Simulation summary

Within mBEEF, a (110) slab of Cd1 Pb2 S1 Se2 (space group I4mm, #107) (film thickness 11.9 Å) is found to have a VBM depth below vacuum of 4.8 eV.
A (100) slab of scandium zirconium tantalum oxide ScZrTaO6 (space group P4_2nm, #102) (film thickness 9.6 Å) was studied in TM, where its electron affinity equals 4.0 eV.
Within r2SCAN, neutral interstitial Cd in potassium silver cadmium sulfide KAgCdS2 (space group P2/c, #13) (30-atom host supercell) is found to have a largest displacement of a host atom of 1.140 angstrom.
A Nb-on-Ti substitution in strontium titanium ruthenium oxide Sr3Ti2RuO9 (space group Cmmm, #65) (1-in-4 replacement) was studied in r2SCAN (remark: doubtful), where its near-EF spin polarization equals -73.81 %.
A neutral Ru vacancy (site 2 of 4) in Ru2Co3Ni (space group Pm) (36-atom cell, from the pure elements) was studied in GAM (remark: doubtful: it includes the strain energy of another functional's geometry), where its E_form equals 2.4 eV.
Within TASK, a (101) slab of Sr3Al2O6 (tristrontium aluminate) (space group I4/mmm, #139) (film thickness 7.4 Å) is found to have a VBM depth below vacuum of 4.4 eV.
The (100) surface of LaIr2SnSb (space group P4/nmm) (8.8 Å film) was studied in HISS+SOC (remark: doubtful: it includes the strain energy of another functional's geometry), where its surface energy equals 1.2 J/m2.
Ga substituting for Hg (site 1 of 2) in Hg3ZrSe2Cl6 (space group P21/c) (1 in 6) was studied in r2SCAN+D3(BJ), where its net spin magnetization integrated over the cell equals 1 Bohr magnetons and its maximum local spin moment equals 0.260 Bohr magnetons.
A (100) slab of Al2 As1 P1 (space group Pca2_1, #29) (film thickness 13.6 Å) was studied in mTASK, where its VBM depth below vacuum equals 5.8 eV.
Within MS0, MoP (space group P-6m2) is found to have a volume of 14 Å³ per atom. When MoP (P-6m2) is measured, the volume is 14.35 Å³/atom (diffraction).
Within r2SCAN+SOC, neutral Sc on the Zn site (site 2 of 3) in Sc-Pd-Zn compound Sc3Pd2Zn7 (space group C2/m, #12) (36-atom host supercell) is found to have an electronic density of states near the Fermi level (within about 0.4 eV) of 0.678 states/eV per atom.
Within r2SCAN+D3(BJ), a 2D slab of Ga1 In1 S1 Te1 (space group R3m, #160) (2-layer) is found to have an average electron effective mass of 0.19 m_e.
Cs2InCrCl6 (space group Fm-3m) was studied in PBEsol (remark: not the ground state), where its bulk modulus B equals 23 GPa.
As4 Sc5 Se1 (space group I4/m, #87) was studied in HISS, where its electronic density of states near the Fermi level (within about 0.4 eV) equals 0.172 states/eV per atom.
Within GAM, a Pd-on-Ni substitution in Co-Ni-Zn compound CoNiZn2 (space group Fm-3m, #225) (1-in-8 replacement) (remark: doubtful: it includes the strain energy of another functional's geometry) is found to have a substitutional energy of -0.3 eV.
Within LDA, a neutral N interstitial defect in Ta-Fe-In compound TaFe4In (space group F-43m, #216) (24-site supercell, all Δμ = 0 relative to the elemental phases) (remark: doubtful: it includes the strain energy of another functional's geometry) is found to have an E_form of -0.5 eV.
Within PBEsol, the Ir-Pt-Pd compound IrPt4Pd3 (space group I4/mmm, #139) is found to have a wavenumber of the lowest-lying optical phonon at the Brillouin zone centre (negative if imaginary) of 83.34 cm⁻¹.
A (110) slab of Au-Zn-Sn compound Au8Zn2Sn (space group C2/m, #12) (film thickness 7.7 Å) was studied in HSE06, where its computed bandgap equals 0.0 eV.
A Pt-on-Cu substitution in B2 PdCu (1-in-16 replacement) was studied in PBEsol, where its substitutional energy equals 0.5 eV.
Within rev-vdW-DF2, neutral interstitial Pd in titanium palladium sulfide Ti4PdS8 (space group C2/m, #12) (26-site supercell, all Δμ = 0 relative to the elemental phases) (remark: doubtful: it includes the strain energy of another functional's geometry) is found to have an E_form of 0.1 eV.
Within r2SCAN, a (110) slab of La-Sc compound La4Sc (space group I4/mmm, #139) (film thickness 5.1 Å) is found to have an electron work function of 2.7 eV.
the Fe-Ni compound Fe2Ni (space group Pnma, #62) was studied in PBEsol, where its volume equals 11 Å³ per atom.
Within r2SCAN, the (100) surface of MgCdSSe (space group Pmn21) (8.3 Å film) is found to have a surface energy of 0.4 J/m2.
Within BLYP, a Se-on-O substitution (3-fold site) in potassium lithium rhodium oxide K2Li2RhO4 (space group C2/m, #12) (1-in-16 replacement) (remark: doubtful: it includes the strain energy of another functional's geometry) is found to have a substitutional energy of 2.9 eV.